Crystal, Symmetry, Method, V/N [Å3/atom], expt.
rhombohedral KBiS2, No. 160, r2SCAN, 27, "KBiS2 (R-3m): volume = 27.18 Å³/atom (293 K, diffraction)"